Computed values

DFT-PBEsol run on BaAl2HfO6 (space group P4/mmm, #123) finished: hole mass (harmonic mean over directions) = 2.046 m_e
DFT-PBEsol run on MnFe (space group P4/mmm), +0.8% uniaxial strain along [001] (remark: doubtful) finished: density of states within about 0.2 eV of the Fermi level = 1.480 states/eV per atom, mean Fermi velocity = 3.289 10⁵ m/s, energy relative to the unstrained cell = 0.557 meV/atom, uniaxial stress, positive in tension = 2.401 GPa
PET-OMat-S (machine-learned potential) run on NbMo5IrPt (space group Pmm2) (remark: without LO-TO splitting) finished: top optical phonon = 300 cm-1
PBE+U run on Cs4FeO3 (space group P-1) finished: net moment = 0.5 μB/atom
WC run on hcp elemental lithium (space group P63/mmc, #194) finished: volume = 20 Å³/atom; vs observed: volume 21.34 Å³/atom (78 K, diffraction)
DFT-PBEsol run on Ni4AlAs3 (space group P-3m1), P-3m1 order with 25% unlike pairs finished: density of states within about 0.4 eV of the Fermi level = 0.519 states/eV per atom, energy relative to the P-6m2 order = 0.107 meV/atom
DFT-PBEsol run on Mn2AuAl (space group P4/mmm, #123) finished: net moment = 0.0 μB/atom
SCAN run on GeBi2Te4, 2D sheet finished: calculated band gap = 0.4 eV
DFT-PBEsol run on W2MoS3Se3, 2D sheet, +1.2% in-plane uniaxial strain perpendicular to the shortest lattice vector (remark: doubtful) finished: ionization energy = 5.4 eV
DFT-PBEsol run on La2TiGaO6 (space group P4/mmm, #123) finished: net moment = 0.1 μB/atom
DFT (r2SCAN) run on K5NBr2 (space group P4/mmm, #123) (remark: doubtful) finished: density of states within about 0.2 eV of the Fermi level = 0.145 states/eV per atom
r²SCAN+D3(BJ) run on SnGe5Si2 (space group P3m1), -1.5% uniaxial strain along [0001] finished: density of states within about 0.2 eV of the Fermi level = 0.054 states/eV per atom, energy relative to the unstrained cell = 2.726 meV/atom, uniaxial stress, positive in tension = -2.519 GPa
DFT (LDA) run on Ca3BN3 (space group P4/mmm, #123), uniaxial strain ∥ [100]: +2.25% finished: mean electron mass = 0.35 m_e
DFT-PBE run on MnPdNi6 (space group P4/mmm, #123) finished: density = 9.064 g/cm³, mean distance to the nearest neighbour = 2.527 Å, lattice constant a = 3.606 Å, lattice constant c = 7.234 Å, mean distance from the Pd site to its 12 nearest neighbours = 2.576 Å
LDA (VWN) run on rutile WO2 (space group P42/mnm) finished: density of states within about 0.2 eV of the Fermi level = 0.316 states/eV per atom
DFT (r2SCAN) run on Ba4TiCr3O12 (space group Cmmm, #65) finished: net moment = 0.3 μB/atom
DFT (r2SCAN) run on NbWAl6 (space group P4/mmm, #123), external pressure of 16 GPa finished: lattice constant a = 3.705 Å, lattice constant c = 8.149 Å, density = 6.513 g/cm³, mean distance to the nearest neighbour = 2.620 Å, shortest distance from Al to its first shell of neighbours = 2.620 Å, longest distance from Al to its first shell of neighbours = 2.773 Å
DFT-PBE run on FeCo3 (space group Pm-3m, #221) finished: lowest optical phonon at the zone centre (negative if imaginary) = 189.4 cm⁻¹
DFT-PBEsol run on TaWMoN3 (space group P-6m2, #187) finished: energy of formation = -0.7 eV/atom
GFN1-xTB (tight binding) run on Co3NiGeSi3 (space group R3, #146), -2% equibiaxial strain in (0001) finished: volume = 12 Å³/atom
BLYP run on KCuMoN2 (space group P-4m2), -1% uniaxial strain along [100] finished: density of states within about 0.2 eV of the Fermi level = 0.566 states/eV per atom
BLYP run on BiTeI (bismuth tellurium iodide), 2D sheet, -1% equibiaxial in-plane strain finished: calculated band gap = 1.5 eV
WC run on TaSiCSn (space group P3m1), at 20 GPa finished: volume = 15 Å³/atom
GFN1-xTB (tight binding) run on WMo3S8 (space group Pmm2, #25) (remark: doubtful: it relaxed to a cell whose proportions differ from the given one's by over 8%) finished: calculated smallest direct gap = 1.248 eV
optB88-vdW run on RuTiO4 (space group Cmmm, #65) finished: density of states within about 0.2 eV of the Fermi level = 0.594 states/eV per atom, spin polarisation near the Fermi level = -36.37 %, largest spin moment on one atom = 0.650 μB
DFT-PBE run on KCrS2 (space group R-3m), on the lattice of KTiS2 finished: mean distance to the nearest neighbour = 2.643 Å, mean distance from the Cr site to its 6 nearest neighbours = 2.463 Å
DFT-PBE run on GaAlAsSb (space group P3m1, #156), uniaxial strain ∥ [1-100]: -1% finished: mean transverse strain = 0.262 %
DFT (r2SCAN) run on rock-salt lead monoselenide (space group Fm-3m, #225), -1% equibiaxial strain in (001) finished: density = 8.239 g/cm³, mean distance to the nearest neighbour = 3.054 Å, shortest distance from Pb to its first shell of neighbours = 3.054 Å, longest distance from Pb to its first shell of neighbours = 3.091 Å, strain normal to the (001) plane = 0.205 %; vs observed: unstrained PbSe (clausthalite, Fm-3m): density 8.1 g/cm³ (288 K)
rigid-ion Morse (force field) run on Sn3GeO8 (space group Cmmm) finished: lowest optical phonon at the zone centre (negative if imaginary) = 166.9 cm⁻¹
hybrid DFT (HSE06) run on Cs6Cl5Br (space group Cmmm, #65) finished: calculated band gap = 6.2 eV
PET-OMAD-S+D3(BJ) (machine-learned potential) run on WMoS2Te2 (space group Cm), +1.5% biaxial strain in the (100) plane finished: energy relative to the unstrained cell = 4.809 meV/atom, mean in-plane stress, positive in tension = 2.566 GPa
DFT-PBE run on alpha-germanium(II) telluride finished: bulk modulus = 32 GPa; vs observed: bulk modulus 49.9 GPa